cubic rubidium antimonide by r2SCAN+rVV10 => B0 14 GPa
Pb3O2(OH)2 [I-4] by r2SCAN => vertical energy spacing from the valence band edge to the next band below 0.00 eV
(110) chalcopyrite MgSnSb2 surface by RPBE => RPBE E_ads(CO2, molecular) -0.10 eV
tetragonal ThTiO4 [I41/a, tetragonal] by PBEsol => formation energy -3.5 eV atom⁻¹
hexagonal NaMo3Se3 [P63/m, hexagonal] by r2SCAN+rVV10 => formation energy -0.7 eV atom⁻¹
CuBe2GaTe4 [I-4], interstitial H by r2SCAN, against HSE06's band edges => donor transition level below the conduction band minimum 0.84 eV, acceptor ionization energy 0.78 eV, distance of the deepest charge transition level from the closer band edge 0.78 eV, defect formation energy of interstitial hydrogen in the +1 charge state for EF at the top of the valence band 1.34 eV
cubic Cu6GeMoS8 [F-43m, cubic] by r2SCAN => average volume per atom 18 Å3/atom
orthorhombic NaLi8Co12Al15 [Cmmm, orthorhombic] by r2SCAN (remark: the magnetic order is undecided) => maximum local magnetic moment 0.80 μB, μ_0M_s 0.00 T, magnitude of the spin polarisation of the Fermi-level density of states 0.00 %, energy change from FM to the most stable non-FM ordering -5 meV per magnetic atom
hexagonal ZnWN2 [P63/mmc, hexagonal] by r2SCAN => mass per unit volume 11.57 g cm⁻³, ΔE vs. competing phases 41 meV atom⁻¹, E_coh 5.15 eV atom⁻¹
Ag8ReP7N16 [P-4] by r2SCANh => computed band gap 1.4 eV
α-bismuth tantalate by r2SCAN => average volume per atom 14 Å3/atom [measured: volume 13.72 Å³/atom (diffraction)]
orthorhombic SrEr2Te4 [Pnma, orthorhombic] by HSE06 (remark: 4f levels left out) => computed Eg^dir 1.39 eV, computed Eg^SOC 1.18 eV
(010) monoclinic Li7Co(O2)8 surface [C2/m, monoclinic] by r2SCAN => vacuum work function 5.1 eV
(111) orthorhombic ZrGa surface [Cmcm, orthorhombic] by r2SCAN => vacuum work function 4.3 eV
HfZrGe2SbTe [P4/nmm] by r2SCAN+rVV10 => average volume per atom 21 Å3/atom
NaLiGa2Te4 [I-4], (101) surface, against: water by band alignment in G0W0 (on r2SCAN's bands) (remark: from the mean of two faces 0.6 eV apart) => ionization energy (G0W0) 6.32 eV, electron affinity χ at the G_0W_0 level 3.42 eV, E_CBM − E(H⁺/H₂) at pH 7 (G0W0, vacuum energy scale) 0.61 eV, depth of the G₀W₀ valence band maximum below the water oxidation level at pH 7 1.07 eV, G₀W₀ minimum band-edge margin for overall water splitting at neutral pH on the lowest-energy surface 0.61 eV